First-principles data

HSE06 with r2SCAN's spin-orbit shift run on 1L-PtSeTe/1L-WTeSe finished: calculated lower sheet's gap = 1.49 eV, calculated upper sheet's gap = 1.13 eV
r2SCAN+rVV10 run on HfTe5(010) (Cmcm) grown on In(101) (I4/mmm) finished: work of separation = 0.317 J/m², shortest distance across = 3.22 Å, contact potential = 0.396 eV
r²SCAN run on coesite (SiO2) (C2/c) finished: bulk modulus = 105 GPa; vs measured: bulk modulus 103 GPa (coesite-I (monoclinic), single crystal, single-crystal XRD in diamond anvil cell)
r2SCAN+rVV10 with HSE06 band edges run on LaN(100) (Fm-3m) on a RbLaO2(10-14) (R-3m) substrate finished: valence offset (film less substrate) = 2.23 eV, conduction offset (film less substrate) = -1.88 eV